{"formula": "Ti3Ta3Al2C4", "sg": "#164", "case": "+1.6% biaxial strain in the (11-20) plane", "xc": "MACE-MPA-0 (machine-learned potential)", "volume [Å³ per atom]": 13.2}
{"formula": "K2NiF4-type La2CoO4", "case": "no spin", "xc": "PBEsol", "calculated band gap [eV]": 0.00}
{"formula": "TaVO5", "sg": "#107", "xc": "PBE", "remark": "doubtful: it includes the strain energy of another functional's geometry", "formation energy [eV per atom]": -2.50}
{"formula": "NiO", "sg": "R-3m", "case": "-2.4% uniaxial strain along [0001]", "xc": "PBEsol", "volume [Å³ per atom]": 8.7, "lab value": "unstrained NiO (Fm-3m): volume = 9.08 Å³/atom (diffraction)"}
{"formula": "Al2Cu", "sg": "#164", "xc": "PET-OMat-S (machine-learned potential)", "formation energy [eV per atom]": -0.11, "lab value": "Al2Cu (θ, I4/mcm): formation enthalpy = -0.139 eV/atom"}
{"formula": "CSi3", "sg": "#160", "xc": "PBE", "volume [Å³ per atom]": 14.8}
{"formula": "Mg3CuO4", "sg": "#221", "case": "on the lattice of Mg3CdO4", "xc": "HSE06", "calculated band gap [eV]": 0.00}
{"formula": "YSc4GaN6", "sg": "#8", "case": "+0.5% biaxial strain in the (100) plane", "xc": "PBEsol", "hole mass (harmonic mean over directions) [m_e]": 0.379, "energy relative to the unstrained cell [meV/atom]": 0.702, "mean in-plane stress, positive in tension [GPa]": 2.137}
{"formula": "Sb", "sg": "#221", "xc": "AM05+SOC", "density of states within about 0.2 eV of the Fermi level [states/eV per atom]": 0.495, "mean Fermi velocity [10⁵ m/s]": 15.34}
{"formula": "Li2ZrTeO6", "sg": "#146", "xc": "r²SCAN", "remark": "doubtful", "hole mass (harmonic mean over directions) [m_e]": 2.596}
{"formula": "Ga2Al3As5", "sg": "#119", "case": "at 6 GPa", "xc": "r²SCAN", "volume [Å³ per atom]": 21.3}
{"formula": "CdCo2O3", "sg": "#119", "xc": "MACE-MPA-0 (machine-learned potential)", "remark": "not the ground state; without LO-TO splitting", "highest zone-center phonon frequency [cm⁻¹]": 467}
{"formula": "SbF3", "sg": "#62", "xc": "PBEsol", "remark": "doubtful", "mean electron effective mass [electron masses]": 3.34}
{"formula": "Al2TeSe", "sg": "#160", "xc": "PBE+D3(BJ)", "remark": "doubtful", "mean electron effective mass [electron masses]": 0.39}
{"formula": "HfO2", "sg": "P-3m1", "xc": "rev-vdW-DF2", "bulk modulus [GPa]": 78, "lab value": "HfO2 (PbCl2 type, Pnma): bulk modulus = 340 GPa"}
{"formula": "Nb4CN3", "sg": "#221", "xc": "PBE", "volume [Å³ per atom]": 10.9}